With hybrid DFT (HSE06), we obtain for W3MoS8 in Cm a theoretical bandgap energy of 1.46 eV. As measured, Mo0.25W0.75S2 (alloy, P63/mmc) has an optical gap of 1.9 eV (1 layer, reflectance contrast at room temperature). With DFT-PBEsol, we obtain for a neutral missing platinum atom in Pt2ZnAg in P4/mmm, no. 123 (32-atom supercell) an average nearest-neighbor outward relaxation at the defect site of -0.036 angstrom and a maximum host-atom displacement of 0.163 angstrom.